{"formula": "orthorhombic HfO₈PbSi₂", "sg": "#44", "xc": "TASK", "hole mass (harmonic mean over directions) [m_e]": 1.634}
{"formula": "SMoO6", "sg": "P4/n", "xc": "DFT-PBEsol", "volume [Å³ per atom]": 12, "lab value": "SMoO6 (C2/c): volume = 14.02 Å³/atom (diffraction)"}
{"formula": "B27 titanium monosilicide", "case": "ε_biax = +3% in the (100) plane", "xc": "DFT-PBE", "density of states within about 0.2 eV of the Fermi level [states/eV per atom]": 0.326}
{"formula": "Mn₂P₂S₃Te₃", "case": "isolated sheet, +4% equibiaxial in-plane strain", "xc": "DFT-PBEsol", "net magnetic moment [μB per atom]": 0.9}
{"formula": "hexagonal Ge₃Hf₃N₈", "sg": "#174", "case": "ε_biax = -2% in the (0001) plane", "xc": "HSE06@PBE", "theoretical smallest direct gap [eV]": 2.805}
{"formula": "cubic potassium magnesium hydride (KMgH₃)", "sg": "#221", "case": "ε_biax = -0.75% in the (001) plane", "xc": "SevenNet-l3i5 (machine-learned potential)", "volume [Å³ per atom]": 13, "lab value": "unstrained KMgH3 (Pm-3m): volume = 13.04 Å³/atom (diffraction)"}
{"formula": "trigonal C₈Si₇Sn", "sg": "#156", "xc": "PW91", "remark": "doubtful: it includes the strain energy of another functional's geometry", "formation energy [eV per atom]": -0.1}
{"formula": "orthorhombic Ir₂Mo₃Pt₂W", "sg": "#25", "case": "uniaxial strain ε = +1.2% along [010]", "xc": "DFT-PBEsol", "density of states within about 0.2 eV of the Fermi level [states/eV per atom]": 0.529, "energy relative to the unstrained cell [meV/atom]": 3.378, "uniaxial stress, positive in tension [GPa]": 5.835}
{"formula": "tetragonal Ba₂HfO₆Zr", "sg": "#123", "xc": "DFT-r2SCAN", "elastic constant C33 [GPa]": 329.1, "elastic constant C44 [GPa]": 94.84, "Poisson's ratio (Hill average)": 0.241, "longitudinal speed of sound in a polycrystal [km/s]": 6.519, "transverse speed of sound in a polycrystal [km/s]": 3.810, "elastic Debye temperature [K]": 513.2}
{"formula": "orthorhombic C₂VW", "sg": "#25", "xc": "DFT-r2SCAN", "density [g/cm³]": 10.87, "mean distance to the nearest neighbour [Å]": 2.151, "lattice constant a [Å]": 2.766, "lattice constant b [Å]": 2.874, "lattice constant c [Å]": 4.975, "mean distance from the V site to its 6 nearest neighbours [Å]": 2.146}
{"formula": "orthorhombic Cu₂MnSn", "sg": "#40", "xc": "PET-OMat-S (machine-learned potential)", "remark": "not the ground state", "volume [Å³ per atom]": 15, "lab value": "Cu2MnSn (Fm-3m): volume = 14.72 Å³/atom (diffraction)"}
{"formula": "zirconium(IV) selenide (ZrSe₂)", "case": "isolated sheet", "xc": "DFT-PBEsol", "lattice constant a [Å]": 3.740, "mean distance to the nearest neighbour [Å]": 2.676, "height between the outermost atoms [Å]": 3.161}
{"formula": "rock-salt aluminium antimonide", "xc": "DFT (LDA)", "density of states within about 0.2 eV of the Fermi level [states/eV per atom]": 0.561, "mean Fermi velocity [10⁵ m/s]": 8.921, "energy relative to the zinc blende structure [meV/atom]": 150.8}
{"formula": "rock-salt sodium fluoride", "case": "uniaxial strain ε = -2% along [110]", "xc": "vdW-DF-cx", "energy relative to the unstrained cell [meV/atom]": 1.161, "uniaxial stress, positive in tension [GPa]": -1.408}
{"formula": "rhombohedral MoNTi", "sg": "#160", "xc": "DFT (LDA)", "remark": "doubtful: it includes the strain energy of another functional's geometry", "formation energy [eV per atom]": -1.0}
{"formula": "rhombohedral AlBi₂In", "sg": "#166", "case": "uniaxial strain ε = +3% along [0001]", "xc": "PET-OMAD-S (machine-learned potential)", "volume [Å³ per atom]": 28}